Comparing methods with experiment: lattice constant c

SnBr2 (P63/m). Experiment gives 4.357 Å (hexagonal, single crystal, X-ray diffraction). Calculations give 4.339 Å with r²SCAN and 4.326 Å with r2SCAN+rVV10.

CaZn2As2 (P-3m1). In the lab it is 7.01 Å (diffraction). Calculations give 6.996 Å with r²SCAN, 7.034 Å with GGA-PBE and 6.914 Å with GGA-PBEsol.

D024 HfPd3 (P63/mmc). Experiment gives 9.211 Å (TiNi3 type). Calculations give 9.17 Å with vdW-DF-cx, 9.364 Å with rVV10, 9.237 Å with PBE0, 9.179 Å with r2SCAN+D3, 9.228 Å with r²SCAN, 9.16 Å with GGA-PBEsol, 9.144 Å with revPBE+D3 and 9.289 Å with GGA-PBE.

87R-SiC. In the lab it is 211.12 Å (84R), 218.657 Å (87R, hexagonal axes) and 219.1 Å (87R). Calculations give 218.7 Å with HSE.